| Compound | Space group | System | Functional | Remark | Highest zone-center phonon [cm⁻¹] | experimental value |
|---|---|---|---|---|---|---|
| ordered W0.75Mo0.25O3 | P4, no. 75 | - | PET-MAD-S 1.6 (machine-learned potential) | without LO-TO splitting | 1026 | - |
| InF3 | R-3c, no. 167 | P = 15 GPa | AM05 | without LO-TO splitting | 599 | - |
| PbGe3O8 | Cmmm | - | MACE-MPA-0 (machine-learned potential) | without LO-TO splitting | 705 | - |
| MgGeN2 | P3m1, no. 156 | uniaxial strain ε = -1.5% along [0001] | DFT (r2SCAN) | without LO-TO splitting | 838 | - |
| LaNaO2 | R-3m, no. 166 | - | DFT (PBE) | without LO-TO splitting | 469 | - |
| ordered AlAs0.75P0.25 | P-43m, no. 215 | - | MACE-MPA-0 (machine-learned potential) | without LO-TO splitting | 369 | - |
| AuCuIn4 | I422, no. 97 | - | DFT (PBE) | without LO-TO splitting | 180 | - |
| PbSi5N8 | R-3m, no. 166 | - | DFT (PBEsol) | without LO-TO splitting | 876 | - |
| PbSrSn2O6 | Pmm2, no. 25 | - | DFT (PBE) | without LO-TO splitting | 697 | - |
| BAs | P63/mmc, no. 194 | (0001) in-plane biaxial strain of +1.5% | GFN1-xTB (tight binding) | without LO-TO splitting | 780 | unstrained BAs (zinc blende, F-43m): highest zone-centre phonon 697.7 cm⁻¹ (single crystal, Raman spectroscopy) |
| Ga2AlPAs2 | I-4m2, no. 119 | - | DFT (PBE) | without LO-TO splitting | 377 | - |
| SnSi11 | P3m1, no. 156 | - | SevenNet-l3i5 (machine-learned potential) | without LO-TO splitting | 432 | - |
| Mg2CdPAs | P3m1, no. 156 | (0001) in-plane biaxial strain of -1.2% | SevenNet-l3i5 (machine-learned potential) | without LO-TO splitting | 302 | - |
| ordered Hg0.75Zn0.25Te | P-4m2, no. 115 | under biaxial strain of +2.4% in the (001) plane, other dimensions fixed | PET-OMAD-S (machine-learned potential) | without LO-TO splitting | 161 | - |
| LaTaO4 | P-4m2, no. 115 | keeping the LuTaO4 lattice | MACE-MPA-0+D3(BJ) (machine-learned potential) | without LO-TO splitting | 771 | unstrained LaTaO4 (P21/c): highest zone-centre phonon 832 cm⁻¹ (polycrystal, 97.5% dense, infrared reflectivity fit) |
| TlAlPAs | P3m1 | - | DFT (PBEsol) | without LO-TO splitting | 371 | - |
| HfSi | Fm-3m | - | PET-OMAD-S (machine-learned potential) | without LO-TO splitting | 345 | - |
| MoSiC2 | P3m1, no. 156 | uniaxial strain ε = -1.5% along [0001] | PET-OMat-S (machine-learned potential) | without LO-TO splitting | 777 | - |
| ZrSiGe2 | P-4m2, no. 115 | - | SevenNet-l3i5 (machine-learned potential) | doubtful: it relaxed to a cell whose proportions differ from the given one's by over 8%; without LO-TO splitting | 308 | - |
| Cu3In3N2Bi2 | P4mm, no. 99 | - | PET-OMat-S (machine-learned potential) | without LO-TO splitting | 463 | - |
| InI | Cmcm, no. 63 | - | MACE-MPA-0 (machine-learned potential) | without LO-TO splitting | 76 | - |
| InGaN2 | P-4m2 | -1% biaxial strain in the (001) plane | DFT (PBEsol) | without LO-TO splitting | 624 | - |
| LaCa | P4/mmm, no. 123 | - | DFT (PBE) | without LO-TO splitting | 146 | - |
| ordered AlAs0.5Sb0.5 | P3m1, no. 156 | under biaxial strain of +2% in the (0001) plane, other dimensions fixed | PET-OMAD-S (machine-learned potential) | without LO-TO splitting | 332 | - |